Al4C3 (R-3m): theory against experiment

### Density
| source | value | notes |
|---|---|---|
| PBE+D3(BJ) | 3.309 g/cm³ | calculated |
| expt. | 2.95 g/cm³ | D71 |
| expt. | 2.99 g/cm³ | hexagonal |
| expt. | 3 g/cm³ | X-ray density, X-ray diffraction |

### Lattice constant c
| source | value | notes |
|---|---|---|
| PBE+D3(BJ) | 23.91 Å | calculated |
| expt. | 24.95 Å | D7_1 |
| expt. | 24.94 Å | D71 |
| expt. | 24.98 Å | D7_1 type |

### Lattice constant a
| source | value | notes |
|---|---|---|
| PBE+D3(BJ) | 3.235 Å | calculated |
| expt. | 3.33 Å | D71 |
| expt. | 3.338 Å | D7_1 |
| expt. | 3.339 Å | D71 |

### Band gap
| source | value | notes |
|---|---|---|
| PBE+D3(BJ) | 0.93 eV | calculated |
| DFT-LDA | 0.80 eV | calculated |
| expt. | 3.0 eV | approximate value |

### Volume
| source | value | notes |
|---|---|---|
| PBE+D3(BJ) | 10.32 Å³/atom | calculated |
| expt. | 11.42 Å³/atom | diffraction |